First-principles data

1. 1T-HfSe2 (space group P-3m1, No. 164), sheet, 4 layers: r2SCAN+rVV10 ionization energy 5.9 eV
2. sodium aluminum silicide (NaAlSi), (100) film, about 8 Å thick: LDA E_vac − E_CBM 3.5 eV
3. trigonal Cs3Sb2Br9 (space group P-3m1): PBE enthalpy of formation -1.3 eV per atom
4. (010)-oriented orthorhombic W-Mo compound WMo surface (space group Cmmm, No. 65), 9.0 Å film: PBEsol density of states within about 0.2 eV of the Fermi energy 0.798 states/eV per atom
5. hexagonal lithium niobium oxide (LiNbO2) (space group P63/mmc, No. 194), fluorine on the oxygen site (F_O), 1 in 16: HSE03 (remark: doubtful: the moment doesn't fit the electron count, so bands are partly filled on this k-mesh) calculated maximum gap around the Fermi energy 0.265 eV, calculated E_LUMO − E_HOMO 0.000 eV, total spin moment ms of the cell 0.556 μB, maximum atom-resolved spin moment 0.124 μB
6. monoclinic CaY2Te2Se2 (space group P2/m, No. 10): PBEsol a 7.115 Å, lattice constant b 4.237 Å, c-axis length 7.234 Å, ρ 4.924 g/cm3, mean nearest-neighbor separation 2.882 Å, lattice parameter β (conventional cell) 102.7 degrees
7. trigonal tantalum tungsten nitride (TaWN2) (space group P3m1, No. 156), neutral nitrogen vacancy (V_N) (next to 4 W), under +0.8% of biaxial strain in the (0001) plane, 32-atom cell: PW91 density of states within about 0.4 eV of the Fermi energy 0.419 states/eV per atom
8. Zr2N2O (space group P21/m), neutral Zr vacancy (4-fold site), 40-atom cell: PBE total spin moment ms of the cell 1.997 μB, maximum atom-resolved spin moment 0.558 μB
9. BaSr3F8 (space group R-3m): PBEsol a 4.148 Å, c-axis length 40.60 Å
10. GeSi2N4 (space group P21/m), (010) surface, 4.4 Å film: LDA ionization energy 6.1 eV
11. (11-20)-oriented trigonal CrMoCN surface (space group P3m1, No. 156), 5.6 Å film: PBE (remark: doubtful) density of states within about 0.2 eV of the Fermi energy 0.689 states/eV per atom
12. trigonal Ga-Al-Bi compound GaAlBi2 (space group P3m1, No. 156), neutral aluminum self-interstitial (Al_i), 36-atom cell: r²SCAN (remark: doubtful) density of states within about 0.4 eV of the Fermi energy 0.127 states/eV per atom
13. (111)-oriented CaF2-type CoSi2 surface, 15.3 Å film: PBEsol mean nearest-neighbor separation 2.288 Å, slab thickness d between the centres of the outermost atoms 13.63 Å, minimum distance between any two atoms 2.268 Å
14. 6H-CdI2 (space group P-3m1, No. 164), sheet, 4 layers: PBEsol calculated smallest direct gap 2.274 eV [lab value: CdI2 (P63mc): smallest direct gap 3.8 eV (at an unstated temperature, by optical reflectivity, on a single crystal)]
15. rutile MoO2 (space group P42/mnm), (001) surface, 6.7 Å film: LDA surface formation energy 1.9 J/m^2
16. trigonal Cu-Al compound CuAl3 (space group P-3m1, No. 164): PBE density of states within about 0.2 eV of the Fermi energy 0.326 states/eV per atom, average Fermi velocity 10.05 10⁵ m/s
17. WMoSi4 (space group C2/m), (100) surface, 11.7 Å film: PBE (remark: doubtful: it includes the strain energy of another functional's geometry) surface formation energy 2.5 J/m^2
18. monoclinic Ir-Pd compound Ir4Pd (space group C2/m, No. 12): PBE a 9.104 Å, lattice constant b 2.743 Å, c-axis length 6.727 Å, ρ 19.87 g/cm3, mean nearest-neighbor separation 2.706 Å, lattice parameter β (conventional cell) 119.5 degrees
19. (11-20)-oriented hexagonal Ga-Au-Bi compound Ga2AuBi3 surface (space group P6/mmm, No. 191), 8.2 Å film: PBEsol mean nearest-neighbor separation 2.867 Å, slab thickness d between the centres of the outermost atoms 5.544 Å, minimum distance between any two atoms 2.756 Å
20. InGaN2 (space group Pmc21), (010) surface, 11.8 Å film: HSE06@PBE E_vac − E_CBM 4.6 eV
21. (11-20)-oriented trigonal In2GaP2As surface (space group P3m1, No. 156), 8.2 Å film: PBEsol mean nearest-neighbor separation 2.455 Å, slab thickness d between the centres of the outermost atoms 7.059 Å, minimum distance between any two atoms 2.351 Å
22. In2Al4NP5 (space group P1), neutral P-on-Al antisite (site 3 of 4), 24-atom cell: PBEsol total spin moment ms of the cell 0.001 μB, maximum atom-resolved spin moment 0.000 μB
23. monoclinic Bi2SeS2 (space group Pm, No. 6), sheet, 1 layer: PBEsol+D3(BJ) hole effective mass (harmonic mean over directions) 0.719 mₑ
24. (001)-oriented face-centered cubic Au surface, 6.1 Å film: optB88-vdW work function Φ 5.5 eV [lab value: work function 5.47 eV (fcc, single crystal, (001) face)]
25. MgZn2CdO4 (space group Pm): PBEsol ρ 5.340 g/cm3, mean nearest-neighbor separation 1.993 Å, a 5.745 Å, lattice constant b 3.302 Å, c-axis length 5.763 Å, lattice parameter β (conventional cell) 109.4 degrees
26. hexagonal molybdenum nitride (MoN) (space group P63/mmc, No. 194), neutral molybdenum vacancy (V_Mo) (site 1 of 2), 32-atom cell: TPSS density of states within about 0.4 eV of the Fermi energy 0.365 states/eV per atom
27. orthorhombic hafnium titanium nitride (HfTi4N5) (space group Immm, No. 71), (001) face, 15.1 Å film: r2SCAN+rVV10 (remark: doubtful: it includes the strain energy of another functional's geometry) surface formation energy 3.3 J/m^2
28. cubic thorium antimonide (ThSb) (space group Fm-3m, No. 225), (001) face, 18.9 Å film: r²SCAN surface formation energy 0.7 J/m^2
29. hexagonal zirconium molybdenum nitride (ZrMoN2) (space group P-6m2, No. 187), boron on the nitrogen site (B_N), 1 in 18: r²SCAN a 2.998 Å, c-axis length 5.655 Å, ⟨dNN⟩ (dopant site, 7-fold coordination) 2.292 Å, relative variation of the volume per atom 0.507 %
30. (010)-oriented monoclinic In2GaAs2Sb surface (space group Cm, No. 8), 4.3 Å film: PBEsol ionization energy 5.0 eV
31. (11-20)-oriented alpha-AlH3 surface, 11.2 Å film: PBE+D3 (remark: doubtful: it includes the strain energy of another functional's geometry) surface formation energy 0.7 J/m^2
32. tetragonal LuNi2B2C (space group I4/mmm, No. 139): r²SCAN enthalpy of formation -0.6 eV per atom